Calculated properties

DFT (r2SCAN) run on Ba2InTaO6 (Fm-3m) finished: distance to the next valence band = 0.00 eV
DFT (r2SCAN) run on Ca4Au3As (I4/mmm, tetragonal) finished: quadrupole coupling size (As) = 17.6 MHz, highest NQR line (As) = 8.78 MHz
r2SCAN+U run on tetragonal spinel CuCr2O4 finished: shear modulus = 82.7 GPa, Young's modulus = 216 GPa, Poisson ratio = 0.31, density = 5.40 g/cm³, hydrostatic bulk modulus = 181 GPa, universal anisotropy index = 0.33; vs measured: density = 5.4 g/cm³ (tetragonal spinel), bulk modulus = 152 GPa (powder, 300 K, diamond-cell X-ray diffraction in helium)
DFT (r2SCAN) run on CaPdO(AsO4) (P-1) finished: field gradient Vzz (Ca) = -1.94 ×10²¹ V/m², field gradient's asymmetry (Ca) = 0.76, quadrupole coupling size (Ca) = 1.91 MHz, highest NQR line (Ca) = 0.385 MHz, field gradient Vzz (As) = -5.52 ×10²¹ V/m², field gradient's asymmetry (As) = 0.60
DFT (r2SCAN) run on Zr3CBi (Cmmm, orthorhombic) finished: nearest neighbours (Zr–C) = 2.31 Å, nearest neighbours (Zr–Bi) = 3.08 Å
DFT (r2SCAN) run on Zr2Pt2Ag (P4/mbm, tetragonal) finished: states at Fermi level with spin-orbit coupling = 0.70 per eV per atom
r2SCAN+rVV10 run on C9H9CrNO7 (Cc, monoclinic) finished: volume = 10.7 Å³/atom
DFT (r2SCAN) run on Mg2InN (Cmcm) (remark: elastically unstable) finished: density = 4.39 g/cm³